Formula  Symmetry  System  observed  Method  Remark  Result
Sc2Ge2Te5  P-3m1  -  -  PBE  -  mean electron mass 0.46 m_e
rock-salt HfC  -  -  Poisson's ratio = 0.166 (NaCl type, 298 K, sample density 11.94 g/cm3, not fully dense), Debye temperature = 461 K (NaCl type, 298 K, diffraction, X-ray Debye-Waller factors)  PBE  -  Poisson's ratio (Hill average) 0.196; longitudinal speed of sound in a polycrystal 6.197 km/s; transverse speed of sound in a polycrystal 3.811 km/s; elastic Debye temperature 538.1 K
Cd4 S1 Se2 Te1  No. 6  (001)-plane biaxial strain: +2%  -  PBEsol  -  energy relative to the unstrained cell 4.532 meV/atom; mean in-plane stress, positive in tension 1.375 GPa
Al1 As1 In1 P1  No. 25  -  -  r2SCAN  without LO-TO splitting  top optical phonon 399 cm-1
LuAgZnP2  P3m1  +2% uniaxial strain along [0001]  -  SevenNet-0+D3(BJ) (machine-learned potential)  -  volume 18.4 Å³/atom
Co1 Ga1 Mn2 N1  No. 123  -  -  PBE  -  net moment 0.55 μB/atom
In3GaP3Sb  Pm  -  -  rSCAN  -  volume 26.4 Å³/atom
Ga2 In1 Sb3  No. 44  -  -  PBE  doubtful  shear modulus (Hill average) 23.93 GPa; Young's modulus (Hill average) 60.26 GPa; Poisson's ratio (Hill average) 0.259; Vickers hardness (empirical estimate) 3.613 GPa; longitudinal speed of sound in a polycrystal 3.712 km/s; transverse speed of sound in a polycrystal 2.116 km/s
orthorhombic CaCl2  No. 58  (100)-plane biaxial strain: +2%  -  PBEsol  without LO-TO splitting  top optical phonon 243 cm-1
HfZrW4  F-43m  +4.5% biaxial strain in the (001) plane  -  WC  -  computed band gap 0.00 eV
Bi1 Se2  No. 194  -  -  vdW-DF-cx  doubtful: it includes the strain energy of another functional's geometry  energy of formation -0.06 eV/atom
BaSrNb2O6  P4/mmm  -  -  SevenNet-l3i5 (machine-learned potential)  -  bulk modulus 169 GPa
TiSn2S3Se3  -  sheet  -  SCAN  doubtful  ionization energy 6.41 eV
Ge1 Mg2 O6 Zr1  No. 146  -  -  r2SCAN0  -  computed smallest direct gap 7.200 eV
Ni1 Si2  No. 225  -0.8% uniaxial strain parallel to [001]  -  GFN1-xTB (tight binding)  without LO-TO splitting  top optical phonon 199 cm-1
ScVSi2  Pmn21  -  -  LDA  -  volume 14.7 Å³/atom
delafossite CuTaN2  -  (0001)-plane biaxial strain: +1.2%  -  PBEsol  -  energy relative to the unstrained cell 3.697 meV/atom; mean in-plane stress, positive in tension 4.586 GPa
Mo1 Se4 V1  No. 187  at the lattice parameters of NbMoSe4  -  PBE+D3(BJ)  -  computed band gap 0.00 eV
ordered Hf0.25Zr0.75O2  No. 47  at the lattice parameters of HfTi3O8  -  PW91  -  computed smallest direct gap 3.773 eV
Ge2 Si1 Zr1  No. 156  -  -  PBEsol  -  volume 24.2 Å³/atom
Ag3 Br2 Cl1  No. 164  -  -  RPBE  -  volume 26.1 Å³/atom
gaspéite (NiCO3)  -  shear strain of +1.5% between the [11-20] and [1-100] directions  NiCO3 (R-3c): ordered moment = 1.9 μB (for Ni, at 4.5 K, by neutron diffraction, on a powder)  mBJ  -  largest spin moment on one atom 1.813 μB
C1 N4 Nb4 Ti1  No. 12  +3% [100] uniaxial strain, lateral dimensions fixed  -  r2SCAN  -  mean distance to the nearest neighbour 2.172 Å; shortest distance from N to its first shell of neighbours 2.148 Å; longest distance from N to its first shell of neighbours 2.294 Å
MgNd10FeSb4  I422  -  -  PBE  4f levels left out  computed gap between filled and empty bands at the mesh's k-points, which can be wider than the band gap (0 if under 0.1 eV) 0.00 eV